crystal; symmetry; case; theory; remark; result; measured
SnPt2S4Se2; P3m1; -1.5% [1-100] uniaxial strain; DD-PBE0; -; theoretical minimum direct band gap 1.413 eV; -
HgSe; P3_221; -2.25% [1-100] uniaxial strain; SCAN0; -; theoretical minimum direct band gap 2.877 eV; unstrained HgSe (F-43m): band gap = 0.0 eV (zero-gap material)
MgCuP; F-43m; -; HSE06 hybrid DFT; -; theoretical minimum direct band gap 1.711 eV; -
SO2Cl2; Fdd2; under an applied pressure of 2 GPa; DD-r2SCANH; -; theoretical minimum direct band gap 7.621 eV; -
LiF; Fm-3m; -; DD-r2SCANH; -; theoretical minimum direct band gap 15.54 eV; band gap = 13.7 eV (single crystal, optical absorption)
MgCd5Se6; C222; -; HSE06 hybrid DFT; -; theoretical minimum direct band gap 1.827 eV; -
KZn4P2As; P4/mmm; -; DD-r2SCANH; -; theoretical minimum direct band gap 1.181 eV; -
ordered InSe0.75S0.25; R3m; biaxial ε∥ = -1%, (0001) plane; r2SCAN meta-GGA; -; theoretical minimum direct band gap 1.099 eV; -
MgCd2S2Te; P3m1; at 1.5 GPa; evGW@r2SCAN; -; theoretical minimum direct band gap 1.393 eV; -
Al2O3; C2/m; -; TM; -; theoretical minimum direct band gap 4.764 eV; Al2O3 (α, R-3c): band gap = 8.8 eV (direct)
Cs2LiYBr6; Fm-3m; -; HSE06 hybrid DFT; -; theoretical minimum direct band gap 5.372 eV; band gap = 5.7 eV
BaSrCa2As2O; I4mm; lattice parameters set to BaSrCa2Sb2O values; HSE06 hybrid DFT; -; theoretical minimum direct band gap 1.666 eV; -
Ag3PS4; Pmn2_1; biaxial ε∥ = +0.5%, (100) plane; HSE06 hybrid DFT; -; theoretical minimum direct band gap 2.254 eV; unstrained Ag3PS4 (Pmn21): band gap = 2.43 eV (powder, diffuse reflectance)
CaAlPO; P6_3mc; -; DFT (PBEsol); -; theoretical minimum direct band gap 2.924 eV; -
ordered InSbS1.5Se1.5; R3m; -; DD-RSH-CAM; -; theoretical minimum direct band gap 1.415 eV; -
CsAgSnCl6; P312; sheared by +4.5% between the [11-20] and [1-100] axes; evGW0@r2SCAN; -; theoretical minimum direct band gap 4.976 eV; -
BeCd2ZnTe4; R3m; biaxial ε∥ = +3%, (0001) plane; HSE06 hybrid DFT; -; "theoretical minimum direct band gap 1.855 eV; E_strain 13.16 meV/atom; average in-plane normal stress (+ tensile, − compressive) 2.229 GPa"; -
CuCd2GaSe4; I-4; -; HSE12s; -; "theoretical minimum direct band gap 1.456 eV; direction-averaged hole mass mh (harmonic mean) 0.304 mₑ; Voigt–Reuss–Hill shear modulus 22.52 GPa; polycrystalline Young's modulus (Hill) 59.68 GPa; single-crystal elastic constant C11 76.56 GPa; single-crystal elastic constant C12 48.56 GPa"; -
Cd3PbTe4; Pmm2; -; HSE06 hybrid DFT; -; theoretical minimum direct band gap 2.098 eV; -
In3AlN4; Amm2; -; HSE06 hybrid DFT; -; theoretical minimum direct band gap 1.232 eV; -
HfSiO4; P63mc; -; DD-RSH-CAM; -; theoretical minimum direct band gap 9.441 eV; -
Ca3Sn2PbSe6; C2/m; -; DFT-LDA; doubtful: the gap is so narrow that the bands may be crossed or inverted; theoretical minimum direct band gap 0.033 eV; -
ordered Mg0.75Cd0.25Te; P-43m; -; HSE06 hybrid DFT; -; theoretical minimum direct band gap 2.705 eV; Mg0.75Cd0.25Te (alloy, F-43m): band gap = 2.8 eV (film)
LuScGe2O7; C2; -; optB88-vdW; -; theoretical minimum direct band gap 4.150 eV; -
Sr4BaS5; I4/mmm; -; HSE06 hybrid DFT; -; theoretical minimum direct band gap 3.346 eV; -
LiCu3TiTe4; P-43m; biaxial ε∥ = +4.5%, (111) plane; HSEsol+SOC; -; "theoretical minimum direct band gap 2.069 eV; E_strain 17.93 meV/atom; average in-plane normal stress (+ tensile, − compressive) 2.568 GPa"; -
Be2SnGeSb2As2; C2; -; HISS; -; "theoretical minimum direct band gap 1.082 eV; direction-averaged hole mass mh (harmonic mean) 0.163 mₑ"; -
Ga2Al2N3P; Pmm2; -; MN12-SX; -; theoretical minimum direct band gap 0.863 eV; -
ZrSnPtS6; P3m1; sheared by +2.25% between the [11-20] and [1-100] axes; HSE06+D3(BJ); -; "theoretical minimum direct band gap 1.820 eV; E_strain 2.116 meV/atom; σ_shear 1.498 GPa"; -
AlBN2; Pc; +0.5% uniaxial strain along [001]; GW (G0W0@HSE06); -; theoretical minimum direct band gap 5.017 eV; -
AuAl3As2Se2; P-4m2; -; LC-ωPBE; -; theoretical minimum direct band gap 6.306 eV; -
AgCuCdSiTe4; I-4; -; CAM-B3LYP+SOC; -; "theoretical minimum direct band gap 3.252 eV; Voigt–Reuss–Hill shear modulus 21.63 GPa; polycrystalline Young's modulus (Hill) 56.09 GPa; single-crystal elastic constant C11 66.50 GPa; single-crystal elastic constant C12 37.89 GPa; single-crystal elastic constant C13 35.93 GPa"; -